1. Er₂TeSe₂ [Immm, #71]: r2SCAN+rVV10 volume 30.4 Å³/atom
2. C16H16Au2Cl4CuN10 [C2/m]: r2SCAN+rVV10 sizes of spin moments (with spin-orbit coupling, Cu) 0.68 μB
3. RaAl₂Se₄ [I422, #97]: r2SCAN+rVV10 mean Bader charge (Ra) 1.56 e, mean Bader charge (Al) 2.23 e, mean Bader charge (Se) -1.51 e
4. Sr₂La₂Cr₃MoO₁₂ [C2/m, #12]: r2SCAN+U effective density of valence states at 300 K 3.4e+20 per cm³, distance to the next valence band of its spin 0.38 eV, distance to the valence top of the other spin 0.46 eV
5. KGd(CO₃)F₂ [Fddd, #70]: r2SCAN mean Bader basin volume (K) 18.7 Å³, mean Bader basin volume (Gd) 13.8 Å³, mean Bader basin volume (C) 2.9 Å³, mean Bader basin volume (O) 14.3 Å³, mean Bader basin volume (F) 14.0 Å³
6. Co₂ZnAl [Fm3̄m, #225]: r2SCAN interband ε2 (3 eV) 8.8, interband ε2 (5 eV) 15
7. Ag₄O₂N₂S [Pna2₁, #33]: r2SCAN volume 15.0 Å³/atom [experiment: volume = 14.97 Å³/atom (diffraction)]
8. Ni₁₅PdAl₄ [P4/mmm, #123]: r2SCAN mean Bader charge (Ni) -0.52 e, mean Bader charge (Pd) -0.37 e, mean Bader charge (Al) 2.04 e
9. Hf₆CoZn₂ [P6̄2m, #189]: r2SCAN states at the Fermi level 1.08 per eV per atom
10. CeHfFe2H6 [R-3m], 57Fe Mössbauer spectrum: r2SCAN field gradient's asymmetry (Fe) 0.00
11. Mg6Ag5Zn [P2/m]: r2SCAN states at the Fermi level per eV per atom of its element (Ag 4d) 0.023, states at the Fermi level per eV per atom of its element (Zn 3d) 0.003
12. Sr₂Pd₃Au [R3̄m, #166]: r2SCAN bulk modulus 89 GPa
13. SrAgGaF₆ [P3̄1c, #163]: r2SCAN mean Bader basin volume (Ag) 21.0 Å³, mean Bader basin volume (Sr) 18.0 Å³, mean Bader basin volume (Ga) 6.5 Å³, mean Bader basin volume (F) 14.3 Å³
14. Zr₂ON₂ [P1, #1]: r2SCAN distance to the next valence band 0.08 eV
15. SrIn₂Se₂S₂ [Cccm, #66]: r2SCAN+rVV10 quadrupole coupling size (S) 15.5 MHz, highest NQR line (S) 8.27 MHz
16. Fe₅Ga₂Si [I4/mmm, #139]: r2SCAN nearest neighbours (Fe–Fe) 2.56 Å, nearest neighbours (Fe–Si) 2.56 Å, nearest neighbours (Ga–Ga) 2.57 Å